Calculated properties

Within PBEsol, ZnCdSSe (space group Cm) (at 1 GPa) is found to have a computed band gap of 1.1 eV. In the lab, Cd0.5Zn0.5S0.5Se0.5 (wurtzite, P63mc) shows a band gap of 2.45 eV (film, 300 K, optical transmission).
Within r²SCAN, Cd1 Cu2 I4 (space group P-42m, #111) (remark: without LO-TO splitting) is found to have a highest zone-center phonon of 144 cm-1.
Au1 I2 Na3 (space group I4/mmm, #139) was studied in HSE06, where its volume equals 32 Å³/atom.
Within HSE06, Ta3NbCo2 (space group Fmm2) is found to have a computed band gap of 0.0 eV.
Sc2HfAlN (space group P4/mmm) was studied in HSE06, where its density of states within about 0.2 eV of the Fermi level equals 0.415 states/eV per atom.
Within HSE06, Mg1 Pb2 S1 Se2 (space group P-3m1, #164) is found to have a computed band gap of 1.0 eV.
Within r²SCAN, Ca1 F4 Sn1 (space group P4/mmm, #123) is found to have a density of 4.353 g/cm³, a mean distance to the nearest neighbour of 2.408 Å, a lattice constant a of 3.961 Å, a lattice constant c of 5.708 Å and a mean distance from the Sn site to its 8 nearest neighbours of 2.493 Å.
As1 Li1 Ru1 Ti1 (space group F-43m, #216) was studied in AM05 (remark: doubtful), where its electron effective mass equals 0.73 m_e.
Cu2 S3 Si1 (space group Cmc2_1, #36) was studied in HISS, where its computed smallest direct gap equals 3.141 eV. In experiments on Cu2 S3 Si1 (Cc), the band gap is 2.56 eV (powder).
Ag3AuSe2 (space group R-3c) was studied in evGW@r2SCAN, where its computed band gap equals 0.9 eV. Experiment gives Ag3AuSe2 (I4132) a band gap of 0.9 eV (powder, diffuse reflectance).
Al2 La2 S1 (space group C2/m, #12) was studied in HISS, where its density of states within about 0.4 eV of the Fermi level equals 0.288 states/eV per atom.
Within PET-MAD-S 1.6 (machine-learned potential), Ga5 Nb2 Zn1 (space group Cmmm, #65) (cell parameters taken from Hf2ZnGa5) is found to have a lowest optical phonon at the zone centre (negative if imaginary) of 62.93 cm⁻¹.
Al2 B4 Hf3 (space group R32, #155) (uniaxially strained by -1.6% along [1-100]) was studied in r2SCAN+SOC, where its density of states within about 0.2 eV of the Fermi level equals 0.112 states/eV per atom, its energy relative to the unstrained cell equals 2.974 meV/atom and its uniaxial stress, positive in tension equals -4.855 GPa.
Within PET-OMat-S (machine-learned potential), ordered In0.5Al0.5N (space group R3m, #160) (-1.6% (10-10) biaxial strain) is found to have an energy relative to the unstrained cell of 6.629 meV/atom and a mean in-plane stress, positive in tension of -5.062 GPa.
In1 Ti1 Zr4 (space group P4/mmm, #123) was studied in HSE06, where its bulk modulus equals 96 GPa.
Ag1 Rb1 Te1 (space group P-6m2, #187) was studied in vdW-DF3-opt2, where its elastic constant C33 equals 29.59 GPa, its elastic constant C44 equals 10.90 GPa, its Poisson's ratio (Hill average) equals 0.265, its longitudinal speed of sound in a polycrystal equals 2.984 km/s, its transverse speed of sound in a polycrystal equals 1.688 km/s and its elastic Debye temperature equals 172.4 K.
Within WC, Ba2 F1 In1 O3 (space group P4/nmm, #129) (-1% (001) biaxial strain) is found to have a volume of 17 Å³/atom.
Within HSE06, ordered Sc0.5Ga0.5N (space group P4/nmm, #129) is found to have a computed smallest direct gap of 1.494 eV.
Within HSE06, hexagonal MoSi2 is found to have a computed smallest direct gap of 1.119 eV.
Within PET-OMat-S (machine-learned potential), Mg7 S3 Se1 Te3 (space group R3m, #160) is found to have a lowest optical phonon at the zone centre (negative if imaginary) of 22.04 cm⁻¹.
Within HSE12, Ca1 Te2 Zn1 (space group P-31m, #162) is found to have a computed band gap of 0.0 eV.
Ag2HgSnS2Te2 (space group C2) was studied in PBEsol (remark: doubtful: the gap is so narrow that the bands may be crossed or inverted), where its computed band gap equals 0.0 eV.
Fe5 Ga1 (space group Cmmm, #65) (under biaxial strain of +1.6% in the (001) plane, other dimensions fixed) was studied in LDA, where its magnetic moment equals 1.9 μB/atom.
Within r2SCAN+D3(BJ)-ATM, Mo1 O6 Zn3 (space group R3, #146) is found to have a volume of 11 Å³/atom.
Cu2 P2 Ti1 (space group P-3m1, #164) (cell parameters taken from Cu2HfP2) was studied in HSE06, where its density of states within about 0.2 eV of the Fermi level equals 0.118 states/eV per atom.
Within r²SCAN, GeSi5N8 (space group F-43m) is found to have a lattice constant a of 7.807 Å, a density of 4.538 g/cm³, a mean distance to the nearest neighbour of 1.831 Å, a shortest distance from Ge to its first shell of neighbours of 1.845 Å and a longest distance from Ge to its first shell of neighbours of 1.845 Å.
Within MACE-MPA-0 (machine-learned potential), Al2 N4 Sn1 Zn1 (space group I-4, #82) is found to have a bulk modulus of 173 GPa.
Within PBEsol, Br1 Cl3 Cs1 Cu2 Tl1 (space group P1, #1) is found to have a mean electronic relative permittivity of 3.624 and a long-wavelength refractive index (mean over directions) of 1.904.
Al3 As2 P1 (space group I-4m2, #119) (under biaxial strain of +1.6% in the (110) plane, other dimensions fixed) was studied in r²SCAN, where its mean distance to the nearest neighbour equals 2.445 Å, its shortest distance from Al to its first shell of neighbours equals 2.418 Å and its longest distance from Al to its first shell of neighbours equals 2.473 Å.
Be1 Li1 Sb1 (space group P6_3mc, #186) was studied in r²SCAN, where its lattice constant a equals 4.170 Å, its lattice constant c equals 6.779 Å, its density equals 4.480 g/cm³ and its mean distance to the nearest neighbour equals 2.563 Å. When it is measured, a = 4.15, c = 6.74 Å (experimental value quoted from the ICSD).
L12 VRh3 was studied in r²SCAN, where its electron-phonon coupling constant λ equals 0.289 and its electrons' mean free path at 300 K equals 10.22 nm.
Ag1 C1 N1 O1 (space group P2_1/m, #11) (+2% (001) biaxial strain) was studied in PET-MAD-S 1.6+D3(BJ) (machine-learned potential), where its lowest optical phonon at the zone centre (negative if imaginary) equals 40.79 cm⁻¹.